DFT results

beta-gallium monosulfide; optB88-vdW; computed bandgap: 1.40 eV; vs measured: band gap = 2.5 eV
Tl4Nb2S11 (P-1); B3LYP; computed bandgap: 2.58 eV
tetragonal iron trigallide (FeGa$_3$) (P4$_2$/mnm); PBE0; computed bandgap: 1.57 eV
orthorhombic dilithium metasilicate (Li$_2$SiO$_3$) (Cmc2$_1$), on the r2SCAN structure; B3LYP; computed bandgap: 7.58 eV
antifluorite dimagnesium silicide, on the r2SCAN structure; HISS; computed bandgap: 0.72 eV; vs measured: band gap = 0.78 eV (antifluorite, indirect, extrapolated to 0 K, electrical measurements)
tetragonal NaInTe$_2$ (I4/mcm); HSE06, corrected for spin-orbit coupling; computed bandgap: 1.30 eV
MgIn2S4 (Imma), on the r2SCAN structure; evGW0; computed bandgap: 2.39 eV
monoclinic calcium aluminum silicon nitride (CaAlSiN$_3$) (Cc); r2SCAN; computed bandgap: 3.82 eV; vs measured: CaAlSiN3 (orthorhombic, Cmc21): band gap = 4.91 eV
vacancy-ordered double perovskite cesium hexaiodotellurate(IV); HSE06; computed bandgap: 2.06 eV; vs measured: optical gap = 1.59 eV (approximate, UV-visible diffuse reflectance)
livingstonite HgSb$_4$S$_8$; PBE; computed bandgap: 1.14 eV; vs measured: band gap = 1.68 eV
orthorhombic Eu$_3$In$_2$P$_4$ (Pnnm); rVV10; computed bandgap: 0.00 eV; vs measured: band gap = 0.5 eV (approximate, from Eg/2kT fit over 130-300 K, resistivity vs temperature)
perovskite YFO; HSE06+D3; computed bandgap: 3.63 eV; vs measured: band gap = 2.6 eV (n-type electrode)
orthorhombic KV$_2$O$_4$(IO$_3$)$_3$ (Ima2), on the r2SCAN structure; DD-RSH-CAM with spin-orbit coupling; computed bandgap: 3.97 eV
defect chalcopyrite mercury selenogallate, on the r2SCAN+rVV10 structure; mTASK; computed bandgap: 2.16 eV; vs measured: band gap = 1.95 eV
phenakite (beryllium orthosilicate); rVV10; computed bandgap: 5.53 eV; vs measured: band gap = 8.5 eV (single crystal, 300 K, estimate from VUV reflection and luminescence excitation spectra)
scheelite-type lead tungsten oxide (I4$_1$/a); r2SCANh; computed bandgap: 4.39 eV; vs measured: optical gap = 4.3 eV (exciton peak from polarized reflectivity)
orthorhombic PbVO$_2$(SeO$_3$)F (Pbca); vdW-DF3-opt2; computed bandgap: 2.65 eV; vs measured: PbVO2(SeO3)F (orthorhombic): band gap = 2.69 eV
triclinic Rb$_2$In$_2$(Te$_4$O$_{10}$)(TeO$_3$)$_2$ (P$\bar{1}$), on the r2SCAN structure; HSE06; computed bandgap: 4.29 eV
In2Te3 (Imm2); HSE06+D3; computed bandgap: 1.01 eV; vs measured: In2Te3 (α, F-43m): band gap = 1.12 eV (300 K, electrical)
lanthanum zirconium oxide pyrochlore; r2SCANh; computed bandgap: 5.45 eV
cadmium thiochromite thiospinel, on the r2SCAN structure; G0W0 from HSE06; computed bandgap: 2.48 eV; vs measured: optical gap = 1.6 eV (spinel, 300 K, approximate)
zinc monoselenide (ZnSe), on the r2SCAN structure; HSE06; computed bandgap: 2.38 eV; vs measured: band gap = 2.6 eV (0 K)
rock-salt samarium(II) sulfide (Fm$\bar{3}$m), 4f electrons in the valence; r2SCAN+rVV10; computed bandgap: 0.00 eV; vs measured: band gap = 0.2 eV
monoclinic KBaB$_5$O$_9$ (P2$_1$/c); BEEF-vdW; computed bandgap: 4.96 eV
beta-magnesium molybdate (C2/m); HSEsol; computed bandgap: 5.37 eV; vs measured: optical gap = 4.97 eV (the energy at which the edge's Urbach tails converge, from 100 to 500 K, by optical absorption, on a single crystal)
Pb3Bi(PO4)3 (Cc), on the r2SCAN structure; an optimally tuned hybrid with spin-orbit coupling; computed bandgap: 5.16 eV
orthorhombic osmium sesquisilicide (Os$_2$Si$_3$) (Pbcn); r2SCAN0; computed bandgap: 2.18 eV; vs measured: band gap = 2.3 eV (orthorhombic)
monoclinic Li$_2$In$_2$SiS$_6$ (Cc), on the r2SCAN structure; LC-ωPBE; computed bandgap: 8.31 eV; vs measured: band gap = 3.61 eV (powder)
In6S7 (P21/m), on the r2SCAN structure; DD-RSH-CAM with spin-orbit coupling; computed bandgap: 0.93 eV; vs measured: band gap = 0.64 eV (single crystal, electrical conductivity and Hall coefficient against temperature)
orthorhombic iron(II) sulphate (FeSO$_4$) (Pnma); RPBE; computed bandgap: 0.48 eV
wurtzite beryllium monoxide; r2SCAN0; computed bandgap: 11.09 eV; vs measured: band gap = 10.59 eV (ground-state structure, not zinc-blende)
triclinic cupric tungstate (P$\bar{1}$); HSEsol; computed bandgap: 3.43 eV; vs measured: band gap = 2.25 eV